First-principles data

Calculations on a (11-20)-oriented surface of AlB2P3 [P3m1] (slab thickness = 8.5 Å) with RPBE yield an IP of 4.97 eV.

With PBE, we obtain for the (10-10) surface of ZrSiC2 [P63mc] (14.3 Å film) an IP of 3.20 eV.

Calculations on a (11-20)-oriented surface of ordered Cd0.5Zn0.5Se0.5Te0.5 [R3m] (slab thickness = 4.3 Å) with optB88-vdW yield an IP of 5.70 eV.

Calculations on the (11-20) surface of delafossite AgInO2 [R-3m] (8.2 Å film) with vdW-DF-cx yield an IP of 5.08 eV.

With rSCAN, we obtain for a (11-20)-oriented surface of AlBN2 [R3m] (slab thickness = 7.1 Å) an IP of 5.07 eV.

In experiments on CdS (phase not stated), the ionisation energy is 6.7 eV (single crystal, (110) face, 1x1 surface). With PW91, we obtain for a (110)-oriented surface of zinc blende cadmium monosulfide (slab thickness = 6.2 Å) an IP of 5.90 eV.

With PBEsol, we obtain for a (11-20)-oriented surface of Al2GaP2As [P3m1] (slab thickness = 7.8 Å) an IP of 5.50 eV.

Experiment gives AlN (P63mc) an ionisation energy of 9.5 eV (air-exposed epitaxial film, unchanged after sputter and anneal, synchrotron ARUPS). Calculations on a (001)-oriented surface of rock salt aluminium nitride (slab thickness = 10.1 Å) with PBE yield an IP of 4.81 eV.

Calculations on a (11-20)-oriented surface of scandium indium aluminum nitride (ScInAlN3) [P3m1] (slab thickness = 6.3 Å) with PW91 yield an IP of 4.36 eV.

Calculations on a slab cut parallel to the (001) plane of TiO2 (titanium(IV) oxide) (around 9 Å in thickness) with LDA yield an IP of 6.76 eV.

With revPBE, we obtain for a (11-20)-oriented surface of B2NP [R3m] (slab thickness = 8.7 Å) an IP of 4.76 eV.

Calculations on a freestanding sheet of ordered W0.5Mo0.5S2 [Pmma] (3L) with LDA yield an IP of 5.46 eV.

Calculations on a slab cut parallel to the (0001) plane of Si3N4 (trisilicon tetranitride) (≈7 Å thick, N → As substitution at the outermost N sites) with revPBE+D3(BJ) yield an IP of 5.16 eV.

Calculations on a (11-20)-oriented surface of C2Si [P3m1] (slab thickness = 8.8 Å) with SCAN yield an IP of 5.04 eV.

Calculations on a (001)-oriented surface of rubidium silver hafnium telluride (RbAgHfTe3) [P2_1/m] (slab thickness = 10.0 Å) with HSE06 yield an IP of 5.47 eV.

Experimentally, Sn3N4 (Fd-3m) has an ionisation energy of 5.9 eV (film). Calculations on a (0001)-oriented surface of β-tritin tetranitride (slab thickness = 3.5 Å) with PBEsol+D3 yield an IP of 6.02 eV.

Calculations on a (010)-oriented surface of BiSbSeTe2 [Cm] (slab thickness = 4.3 Å) with PBEsol yield an IP of 4.83 eV.

When InAs (F-43m) is measured, the ionisation energy is 5.3 eV (photoemission threshold). With PBE, we obtain for a (11-20)-oriented surface of wurtzite indium monoarsenide (slab thickness = 4.4 Å) an IP of 5.29 eV.

When Cu2SnS3 (Cc) is measured, the ionisation energy is 5.18 eV (powder, photoemission yield spectroscopy). With PBEsol, we obtain for the (010) surface of Cu2SnS3 [Cc] (11.4 Å film) an IP of 4.96 eV.

With PW91, we obtain for the (110) surface of PbSnTe2 [P4/mmm] (16.2 Å film) an IP of 4.30 eV.

With r²SCAN, we obtain for a (010)-oriented surface of ordered SnS0.5Te0.5 [Cm] (slab thickness = 6.4 Å) an IP of 4.32 eV.

With PBEsol, we obtain for the (11-20) surface of In2AlSb3 [P3m1] (4.5 Å film) an IP of 4.92 eV.

Calculations on a slab cut parallel to the (10-10) plane of ZnTe (zinc telluride) (around 7 Å in thickness) with PBE+D3(BJ) yield an IP of 5.15 eV.

Calculations on a (10-10)-oriented surface of Zn3Si2GeN6 [P31m] (slab thickness = 14.0 Å) with PBE yield an IP of 4.96 eV.